We ran DFT-PBEsol on the (100) surface of FeCoB2 [Pmn21] (9.0 Å film) and found that its surface energy is 3.41 J/m2. We ran PET-OMat-S (machine-learned potential) on tetragonal rutile VO$_{2}$ (remark: doubtful: it relaxed to a cell whose proportions differ from the given one's by over 8%) and found that its volume is 10.3 Å³/atom. Measurements on it find a volume of 9.77 Å³/atom (diffraction). We ran HSE06@PBE on a sheet of WS2 [P63/mmc] (1 layer) and found that its ionization energy is 5.87 eV. When WS2 (R3m) is measured, the ionisation energy is 5.74 eV (film, 1 layer). We ran AM05 on the (001) surface of rock-salt TiN [Fm-3m] (12.6 Å film) (remark: doubtful: it includes the strain energy of another functional's geometry) and found that its surface energy is 1.44 J/m2. We ran DFT-PBEsol on a (100) film of WGeSi (about 8 Å thick, with C for the outermost Ge) and found that its density of states within about 0.2 eV of the Fermi level is 0.468 states/eV per atom. When WGe$_{2}$ [I4/mmm, tetragonal] is calculated with DFT (r2SCAN), the density of states within about 0.2 eV of the Fermi level is 0.238 states/eV per atom and the mean Fermi velocity is 4.635 10⁵ m/s. When SC16 GaAs is calculated with DFT (r2SCAN), the lattice constant a is 6.961 Å, the density is 5.696 g/cm³, the mean distance to the nearest neighbour is 2.415 Å and the shortest distance between two atoms is 2.415 Å. Measurements on GaAs (cubic, F-43m) find a density of 5.32 g/cm³ (298 K). When the (11-20) surface of ZrSiC2 [R3m] (8.2 Å film) is calculated with DFT-PBEsol, the electron affinity is 3.00 eV. We ran DFT-PBE on a neutral vacant tantalum site (VTa) in ScTaO$_{4}$ [I4$_{1}$md, tetragonal] (36-atom cell) (remark: doubtful) and found that its net spin moment of the cell is 4.955 μB and its largest spin moment on one atom is 0.839 μB. When the (100) face of RuNi$_{3}$ [Pmmn, orthorhombic] (8.2 Å film) is calculated with SevenNet-l3i5 (machine-learned potential), the surface energy is 2.22 J/m2. When In$_{3}$Al$_{2}$GaAs$_{3}$Sb$_{3}$ [Cm, monoclinic] is calculated with PBE+D3, the density of states within about 0.4 eV of the Fermi level is 0.098 states/eV per atom. When the (110) surface of zircon-type LuVO4 [I41/amd] (9.9 Å film) is calculated with DFT-PBEsol, the electron affinity is 5.03 eV. When Al2InGaO6 [R3] is calculated with r2SCAN0, the theoretical band gap is 6.05 eV. We ran DFT-PBEsol on silicon on the phosphorus site (SiP) (site 2 of 2) in ordered Ta$_{0.5}$Nb$_{0.5}$P [Pc, monoclinic] (25% Si) and found that its lattice constant a is 4.724 Å, its lattice constant b is 4.726 Å, its lattice constant c is 6.128 Å, its mean distance from the doped site to its 6 nearest neighbours is 2.550 Å and its change in volume per atom is 1.655 %. When ordered Ge$_{1.5}$Si$_{1.5}$N$_{4}$ [C2, monoclinic] is calculated with PET-MAD-S 1.6+D3(BJ) (machine-learned potential), the energy of formation is -0.74 eV/atom. When a neutral cobalt-on-manganese antisite (CoMn) in CaMnCoP$_{2}$ [I-4m2, tetragonal] (25-atom cell) is calculated with DFT-PBE, the density of states within about 0.4 eV of the Fermi level is 0.545 states/eV per atom. When rock-salt SrO [Fm-3m, cubic] is calculated with hybrid DFT (HSE06), the theoretical smallest direct gap is 4.876 eV. Experiment gives SrO (Fm-3m) a smallest direct gap of 5.79 eV (at X, at an unstated temperature, by optical measurements, on a single crystal). When a sheet of AuSbS$_{2}$ [P4mm, tetragonal] (1 layer) is calculated with PBE+D3(BJ), the energy of formation is 0.14 eV/atom. We ran DFT-PBEsol on Ru2PtNi [Cm] and found that its lattice constant a is 8.745 Å, its lattice constant b is 2.653 Å, its lattice constant c is 4.587 Å, its density is 14.45 g/cm³, its mean distance to the nearest neighbour is 2.583 Å and its β of the conventional cell is 100.1 °. We ran DFT (r2SCAN) on ZrGe2O6 [C222] (remark: doubtful: it includes the strain energy of another functional's geometry) and found that its energy of formation is -2.27 eV/atom. When arsenic on the oxygen site (AsO) (site 3 of 3) in Ta$_{2}$O$_{5}$ [Cmmm, orthorhombic] (1 in 20) is calculated with r2SCAN+D3(BJ), the net spin moment of the cell is 1 μB and the largest spin moment on one atom is 0.380 μB. When the (100) face of stishovite (SiO$_{2}$) (6.3 Å film) is calculated with DFT-PBEsol, the mean distance to the nearest neighbour is 1.737 Å, the distance between the film's outermost nuclei is 6.006 Å and the shortest distance between two atoms is 1.701 Å. We ran DFT (r2SCAN) on a neutral vacant nitrogen site (VN) in wurtzite AlN (36-atom cell, Al-rich) (remark: doubtful: it includes the strain energy of another functional's geometry) and found that its defect formation energy is 3.51 eV. We ran DFT (r2SCAN) on ordered TlGaSe$_{0.5}$Te$_{1.5}$ [Pma2, orthorhombic] and found that its hole mass (harmonic mean over directions) is 0.402 m_e. When a sheet of NbMo2ReS8 [Pm] (2 layers) is calculated with HSE06@PBE, the theoretical band gap is 1.16 eV. When neutral interstitial carbon ($\mathrm{C_{i}}$) in Be$_{12}$Pt [I4/mmm, tetragonal] (52-atom cell, Pt-rich) is calculated with PW91 (remark: doubtful: it includes the strain energy of another functional's geometry), the defect formation energy is 3.05 eV. We ran DFT (r2SCAN) on the (010) face of InGaAlBSb$_{4}$ [Cm, monoclinic] (8.5 Å film) and found that its electron affinity is 4.03 eV. When the (100) face of Fe$_{2}$Ni$_{3}$ [C2/m, monoclinic] (10.7 Å film) is calculated with DFT-PBEsol, the net moment is 1.46 μB/atom. When BiSb3Se3Te3 [Pm] is calculated with LAK (remark: doubtful: it includes the strain energy of another functional's geometry), the energy of formation is -0.11 eV/atom. We ran DFT-PBE on a neutral vacant germanium site (VGe) in ordered Sn$_{0.5}$Ge$_{0.5}$Te [P4/mmm, tetragonal] (32-atom cell, from the pure elements) (remark: doubtful: it includes the strain energy of another functional's geometry) and found that its defect formation energy is 0.13 eV. We ran PBE+D3(BJ) on neutral interstitial hydrogen ($\mathrm{H_{i}}$) in ordered Ga$_{0.5}$Al$_{0.5}$N [Pmc2$_{1}$, orthorhombic] (32-atom cell) and found that its net spin moment of the cell is 0.999 μB and its largest spin moment on one atom is 0.275 μB. We ran DFT-PBEsol on Y2Ni2Al [Immm] and found that its lattice constant a is 4.128 Å, its lattice constant b is 5.336 Å, its lattice constant c is 8.247 Å, its density is 5.891 g/cm³, its mean distance to the nearest neighbour is 2.629 Å and its shortest distance between two atoms is 2.483 Å.